Experimentally, Y3ReB7 (Cmcm) has a volume of 11.86 Å³/atom (diffraction).
Task: estimate the DFT (r2SCAN) result for Y₃ReB₇ (yttrium rhenium boride) (space group Cmcm, no. 63).
Answer: volume per atom 11.9 A^3/atom